Benchmark for C3H6N8Na2O4 (P-1)

Volume. Calculations give 10.26 Å³/atom with r²SCAN+rVV10. Experiment gives 10.77 Å³/atom (153 K, diffraction).